| Crystal | Symmetry | System | Functional | Theoretical band gap [eV] | measured |
|---|---|---|---|---|---|
| monoclinic AuZn5 | P21/m | (010) slab, 12.0 Å film | HSEsol | 0.0 | - |
| Hf2AlC MAX phase | P63/mmc | - | DFT (PBEsol) | 0.0 | - |
| orthorhombic BaMg2S3 | Immm | (010) slab, 7.7 Å film | hybrid DFT (HSE06) | 2.5 | - |
| Sr2Bi2O5 | Pnma | - | DFT (PBEsol) | 2.2 | - |
| tetragonal ordered Hf0.8Zr0.2C | I4/mmm | - | HSE12s | 0.0 | - |
| trigonal ZnHfN2 | P3m1 | (11-20) slab, 6.5 Å film | r²SCAN+rVV10 | 2.4 | - |
| trigonal CoCuSnBi | P3m1 | - | HSE12 | 0.0 | - |
| KCuCl2 | - | (11-20) film, about 10 Å thick (on the ordered crystal's own axes), with Na for the outermost K | HISS | 5.5 | - |
| monoclinic Nb5GaSn2 | C2/c | (010) slab, 10.6 Å film | rev-vdW-DF2 | 0.0 | bulk Nb5GaSn2 (I4/mcm): band gap = 0 eV (a metal, no gap) |
| tetragonal Pd3CuIn2 | P4/mmm | (110) slab, 9.2 Å film | HSE12s | 0.0 | - |
| orthorhombic LaRhSn2 | Cmcm | - | DFT (r2SCAN) | 0.0 | - |
| tetragonal Ba2YO3F | P4/nmm | (100) slab, 8.7 Å film | TM | 2.4 | - |